Calculated properties

compound & symmetry & case & functional & remark & result & observed \\
\hline
LuNaO$_{2}$ & R-3m, #166 & - & G0W0 with the Bethe-Salpeter equation (from r²SCAN) & - & calculated optical gap by G0W0 and the Bethe-Salpeter equation 5.92 eV; energy of the lowest direct exciton by G0W0 and the Bethe-Salpeter equation 5.92 eV; calculated binding energy of the exciton that the optical gap counts 0.52 eV & - \\
ScMgNi & P-62m & (11-20) surface, no spin & r2SCAN meta-GGA & - & surface energy 1.18 J/m² & - \\
CaGa$_{4}$O$_{7}$ & C2/c, #15 & - & a search for surface states (r²SCAN) & may differ on a face or cut of like energy & calculated reach of empty surface states into the gap 0.00 eV; calculated reach of filled surface states into the gap 0.46 eV; calculated part of the gap that surface states fill 0.46 eV & - \\
Al$_{2}$GeTe & P-4m2, #115 & - & the study of doping limits (r²SCAN, against HSE06's band edges) & - & p-type doping limit above the valence-band top 0.27 eV; n-type doping limit below the conduction-band bottom -0.33 eV & - \\
Heusler GaNi$_{2}$V(111) surface & - & no spin & r2SCAN meta-GGA & - & work function 4.84 eV & - \\
chalcopyrite BCuS$_{2}$ & - & - & derived from a search for surface states (r²SCAN) & - & share of the crystal's semilocal gap that the face keeps 81 % & - \\
AgGaHg$_{2}$S$_{4}$ & I-42m, #121 & - & a fit to the RPA's screening (on r²SCAN's bands) & - & inverse range of the screening 1.23 Å⁻¹ & - \\
Bi$_{2}$Ge$_{2}$Se$_{5}$ & P-3m1, #164 & - & HSE06 hybrid DFT & - & calculated least direct gap 0.95 eV; calculated band gap with spin-orbit coupling 0.54 eV & - \\
AgCuHgSiS4 & I-4 & - & r2SCAN meta-GGA & - & energy of formation -0.45 eV per atom & - \\
Mg4RhAg3 & P4/mmm & - & r2SCAN meta-GGA & - & surface energy of the lowest termination of the easiest face 0.64 J/m²; work function of the lowest termination of the easiest face 3.03 eV & - \\
AsRuTi & Ima2, #46 & - & r2SCAN meta-GGA & - & density 8.36 g/cm³; energy above competing phases 19 meV/atom; cohesive energy 5.40 eV/atom; states at Fermi level 0.50 per eV per atom & - \\
LuO$_{48}$Pb$_{16}$Sb$_{8}$Tm$_{7}$ & C2, #5 & - & r²SCANh & 4f levels left out & calculated band gap with spin-orbit coupling 3.75 eV & - \\
CdSnO$_{3}$ (cadmium metastannate) & Pnma, #62 & (010) surface & r2SCAN meta-GGA & - & surface energy 1.30 J/m² & - \\
Ba$_{2}$O$_{6}$TeZn(0001) surface & R-3m, #166 & - & r2SCAN meta-GGA & may be polar & surface energy 1.17 J/m² & - \\
Ba8HfTi7O24 & I4mm & - & r²SCAN+U & - & net moment 0.00 μB per atom & - \\
Hf$_{2}$N$_{3}$Y & P-3m1, #164 & dilute limit of Tc doping & r2SCAN meta-GGA & - & heat of solution of Tc 2.01 eV; heat of solution of Tc at saturation 2.14 eV; change of volume by one atom of Tc -3.1 Å³ & - \\
ordered Ta$_{0.5}$Nb$_{0.5}$O$_{2}$ & C2/m, #12 & - & HSEsol & - & calculated least direct gap 1.16 eV; calculated band gap with spin-orbit coupling 0.84 eV; density 7.08 g/cm³; energy above competing phases 59 meV/atom & - \\
LaScPt & P4/nmm & (100) surface & r²SCAN+rVV10 & - & surface energy 1.20 J/m² & - \\
RbC$_{3}$O$_{3}$ (rubidium rhodizonate) & C2/m, #12 & - & r2SCAN meta-GGA & - & volume 14.0 Å³ per atom & volume = 13.95 Å³/atom (223 K, diffraction) \\
B$_{24}$IrTi$_{11}$ & R-3m, #166 & - & r2SCAN meta-GGA & - & energy of formation -0.97 eV per atom & - \\
Al$_{5}$Cu$_{5}$Sr$_{2}$ & Amm2, #38 & - & r2SCAN meta-GGA & - & spin polarisation of the current, negative for the minority spin 0.00 %; lowest plasma frequency of any direction 3.16 eV; highest plasma frequency of any direction 3.47 eV; resistivity times mean free path 23.5 10⁻¹⁶ Ω m²; resistivity times mean free path, along the best axis 21.8 10⁻¹⁶ Ω m²; resistivity times mean free path, along the worst axis 25.8 10⁻¹⁶ Ω m² & - \\
Hf$_{4}$N$_{4}$Ta & I4/m, #87 & nitrogen self-interstitial (N$_{\mathrm{i}}$) & r2SCAN meta-GGA & - & binding energy of one added N atom 2.59 eV; volume that one added N atom takes up 1.2 Å³; change of the cell's net moment with one N atom added 0.00 μB & - \\
As$_{2}$Se$_{2}$Te & P2$_{1}$/c, #14 & - & r2SCAN meta-GGA & - & density 4.88 g/cm³; energy above competing phases -3 meV/atom; cohesive energy 2.71 eV/atom & - \\
ZnBeGe2N4 & Pc & - & HSE06 hybrid DFT & - & calculated least direct gap 3.93 eV & - \\